When ordered In₀.₅Ga₀.₅P₀.₅Sb₀.₅ in Pmm2 (+2.4% biaxial strain in the (100) plane) is calculated with GGA-PBE, the volume is 29.1 Å³/atom.
When Ag2CoSnO4 in C2/m (no spin) is calculated with GGA-PBE, the volume is 13.4 Å³/atom.
When HfZr2TiO8 in I-4 is calculated with GGA-PBEsol, the hole mass (harmonic mean over directions) is 1.572 m_e.
When ordered Sn₀.₅Si₀.₁₂₅Ge₀.₃₇₅ in Cm (+3% biaxial strain in the (001) plane) is calculated with PET-OMAD-S (machine-learned potential), the volume is 29.0 Å³/atom.
When Au₃Ga₃Sn₂ in Pmm2 is calculated with GGA-PBE, the density of states within about 0.2 eV of the Fermi level is 0.475 states/eV per atom.
As measured, CuCrS2 (R3m) has a band gap of 0.83 eV (nanostructure, UV-vis-NIR absorption). We ran HSE on CuCrS₂ (copper chromium disulfide) in R3m (+2% biaxial strain in the (0001) plane) and found that its theoretical band gap is 1.11 eV.
We ran LDA on β-nickel monoaluminide and found that its density of states within about 0.2 eV of the Fermi level is 0.395 states/eV per atom and its mean Fermi velocity is 7.601 10⁵ m/s.
We ran WC on Li₄PbSe₂I₂ in P4/mmm (remark: doubtful: it includes the strain energy of another functional's geometry) and found that its energy of formation is -1.02 eV/atom.
When a sheet of W₂SnS₅Se is calculated with LDA, the density of states within about 0.2 eV of the Fermi level is 0.233 states/eV per atom.
We ran PET-MAD-S 1.6 (machine-learned potential) on BaLaAu₁₀ in Pmmm and found that its shear modulus (Hill average) is 8.07 GPa and its Young's modulus (Hill average) is 23.54 GPa.
We ran RPBE on AgGaSi in F-43m and found that its density of states within about 0.2 eV of the Fermi level is 0.295 states/eV per atom and its mean Fermi velocity is 9.110 10⁵ m/s.
We ran SCAN on LaBi₂FeO₆ in R3 (remark: doubtful: it includes the strain energy of another functional's geometry) and found that its energy of formation is -1.87 eV/atom.